{"compound": "InAl3O6", "space_group": "R3", "system": "-1% biaxial strain in the (0001) plane", "method": "PBEsol", "lowest optical phonon at the zone centre (negative if imaginary) [cm⁻¹]": 179.2, "mean electronic relative permittivity": 3.669, "long-wavelength refractive index (mean over directions)": 1.916, "birefringence (extraordinary less ordinary index)": -0.019}
{"compound": "PtIr", "space_group": "R-3m", "method": "PBE", "density of states within about 0.4 eV of the Fermi level [states/eV per atom]": 1.254}
{"compound": "Zn6B2C3O3", "space_group": "Pmm2", "system": "at 9 GPa", "method": "PBE", "density of states within about 0.4 eV of the Fermi level [states/eV per atom]": 0.194}
{"compound": "tetragonal perovskite AgCsF3", "system": "(001) plane strained biaxially by +3%", "method": "PBEsol", "density of states within about 0.2 eV of the Fermi level [states/eV per atom]": 0.207}
{"compound": "BiSbS3", "system": "2D form", "method": "PBE", "electron affinity [eV]": 4.91}
{"compound": "Al2Ni", "space_group": "P-3m1", "system": "uniaxially strained by -2.4% along [0001], zero transverse strain", "method": "PBEsol", "remark": "doubtful", "mean Fermi velocity [10⁵ m/s]": 6.014}
{"compound": "SnZn3O4", "space_group": "P3m1", "method": "PBE", "remark": "doubtful: the gap is so narrow that the bands may be inverted", "hole mass (harmonic mean over directions) [m_e]": 0.896}
{"compound": "AlFeLa2O6", "space_group": "Fm-3m", "method": "PBE+U", "net moment [μB/atom]": 0.50}
{"compound": "CdZnC2O6", "space_group": "R-3", "method": "r2SCAN+D3(BJ)-ATM", "hole mass (harmonic mean over directions) [m_e]": 1.720}
{"compound": "AlGaN2", "space_group": "P4/mmm", "method": "MACE-MPA-0 (machine-learned potential)", "energy of formation [eV/atom]": -0.60}
{"compound": "Li2ZnSnS4", "space_group": "I-42m", "system": "-0.75% uniaxial strain along [100]", "method": "r2SCAN", "volume [Å³/atom]": 21.1}
{"compound": "Sn4S7Se", "space_group": "R3m", "method": "HSE03", "calculated smallest direct gap [eV]": 1.553}
{"compound": "HfZrO4", "space_group": "Cmmm", "system": "+3% uniaxial strain along [001], other dimensions held", "method": "PBE", "remark": "without LO-TO splitting", "top optical phonon [cm-1]": 735}
{"compound": "La2GaAlO6", "space_group": "C2/m", "system": "+0.5% biaxial strain in the (001) plane", "method": "SevenNet-0 (machine-learned potential)", "volume [Å³/atom]": 11.7}
{"compound": "W5Ge4Si6", "space_group": "Cm", "system": "(001) plane strained biaxially by -2%", "method": "MACE-MPA-0 (machine-learned potential)", "energy relative to the unstrained cell [meV/atom]": 19.18, "mean in-plane stress, positive in tension [GPa]": -11.16}
{"compound": "Sc2ZnAl", "space_group": "P4/mmm", "method": "SevenNet-l3i5 (machine-learned potential)", "energy of formation [eV/atom]": -0.45}
{"compound": "YGaAlN3", "space_group": "Imm2", "method": "MACE-MPA-0 (machine-learned potential)", "remark": "without LO-TO splitting", "top optical phonon [cm-1]": 571}
{"compound": "Ge2BiGaS5", "space_group": "P3m1", "system": "at 1.5 GPa", "method": "rev-vdW-DF2", "remark": "doubtful: the gap is so narrow that the bands may be inverted", "mean electron mass [m_e]": 0.25}
{"compound": "NiCo3Ru3", "space_group": "R3m", "method": "MACE-MPA-0 (machine-learned potential)", "remark": "without LO-TO splitting", "top optical phonon [cm-1]": 235}
{"compound": "HfGeSi2O8", "space_group": "I-4m2", "method": "MACE-MPA-0 (machine-learned potential)", "lowest optical phonon at the zone centre (negative if imaginary) [cm⁻¹]": -109.3}
{"compound": "Co3MgO4", "space_group": "Amm2", "method": "r2SCAN", "remark": "not the ground state; doubtful", "hole mass (harmonic mean over directions) [m_e]": 6.137}
{"compound": "TiZrSrBaO6", "space_group": "I-4", "method": "PBEsol", "volume [Å³/atom]": 13.2}
{"compound": "Ga2TeSe", "space_group": "P3m1", "system": "at 4 GPa", "expt.": "GaTe0.5Se0.5 (alloy, monoclinic, C2/m): band gap 1.8 eV (nanostructure, photoluminescence)", "method": "HSE06@PBE", "calculated smallest direct gap [eV]": 0.913}
{"compound": "ZnPtHf2", "space_group": "P4mm", "system": "at the lattice parameters of Ti2PtZn", "method": "PBE", "density of states within about 0.2 eV of the Fermi level [states/eV per atom]": 0.519, "mean Fermi velocity [10⁵ m/s]": 4.511}
{"compound": "Be2MgP2", "space_group": "P-3m1", "method": "PBEsol+D3", "bulk modulus [GPa]": 102}
{"compound": "NbNaS2", "space_group": "P63/mmc", "system": "(10-10) plane strained biaxially by +3%", "method": "PBEsol", "calculated smallest direct gap [eV]": 1.130}
{"compound": "Ga2PN", "space_group": "Ima2", "system": "chemically ordered, C2", "method": "LDA", "volume [Å³/atom]": 15.3}
{"compound": "tantalum monoarsenide (TaAs)", "space_group": "P63mc", "method": "PBE", "density of states within about 0.2 eV of the Fermi level [states/eV per atom]": 1.173, "mean Fermi velocity [10⁵ m/s]": 4.010, "energy relative to the I41md structure [meV/atom]": 736.0}
{"compound": "VTi2Hf2Si3", "space_group": "Pm", "system": "(010) plane strained biaxially by -0.75%", "method": "PBE", "density of states within about 0.2 eV of the Fermi level [states/eV per atom]": 0.685, "spin polarisation near the Fermi level [%]": 2.39, "largest spin moment on one atom [μB]": 0.456, "energy relative to the unstrained cell [meV/atom]": 1.154, "mean in-plane stress, positive in tension [GPa]": -1.478}
{"compound": "Co3Pd", "space_group": "P-6m2", "method": "r2SCAN", "density of states within about 0.2 eV of the Fermi level [states/eV per atom]": 0.779, "mean Fermi velocity [10⁵ m/s]": 3.623, "spin polarisation near the Fermi level [%]": -66.03, "largest spin moment on one atom [μB]": 1.993}
{"compound": "Ge2Si2C", "space_group": "R3m", "system": "(0001) plane strained biaxially by -2%", "method": "PBE+D3(BJ)", "density of states within about 0.2 eV of the Fermi level [states/eV per atom]": 0.195}
{"compound": "GeSiCSn", "space_group": "R3m", "method": "r2SCAN", "density of states within about 0.2 eV of the Fermi level [states/eV per atom]": 0.318, "mean Fermi velocity [10⁵ m/s]": 8.879}